Calculated properties

## B2 ZrRu, -1.5% equibiaxial strain in (001)
PET-MAD-S 1.6 (machine-learned potential) results
remark: without LO-TO splitting
highest optical phonon frequency at Γ: 179 cm-1

## Sc3ZnC (space group Pm-3m)
PBEsol results
remark: without LO-TO splitting
highest optical phonon frequency at Γ: 407 cm-1

## B1 KF, under 15 GPa
PET-OMAD-S (machine-learned potential) results
remark: without LO-TO splitting
highest optical phonon frequency at Γ: 309 cm-1
experiment: KF (Fm-3m) at ambient pressure: highest zone-centre phonon = 185.8 cm⁻¹

## BAlSb2 (space group R3m, #160)
PET-OMAD-S (machine-learned potential) results
remark: without LO-TO splitting
highest optical phonon frequency at Γ: 541 cm-1